## trigonal PtS$_{6}$Zr$_{2}$ (P-31m, #162)
DFT-LDA results
onset of the high-absorption region (α ≥ 10/μm): 1.438 eV
reflectivity at 589 nm: 38.15 %
RI at 589 nm: 3.198
k (589 nm): 1.748
RI at 193 nm: 1.873
k (193 nm): 1.534

## IrPd2NiSi4 (Pm)
DFT (PBEsol) results
density of electronic states g(E) within roughly 0.2 eV on either side of the Fermi level: 0.242 states/eV per atom

## rhombohedral LaMg$_{2}$Ni$_{9}$ (R-3m, #166)
LDA (VWN) results
remark: doubtful
highest spin magnetic moment among all atomic sites: 0.000 Bohr magnetons

## monoclinic C$_{6}$H$_{4}$N$_{2}$O$_{4}$ (P2$_{1}$/c, #14), P = 4.5 GPa
r²SCAN+D3(BJ) results
volume per atom: 9 Å³/atom
measured: C6H4N2O4 (P21/c) at ambient pressure: volume = 10.42 Å³/atom (diffraction)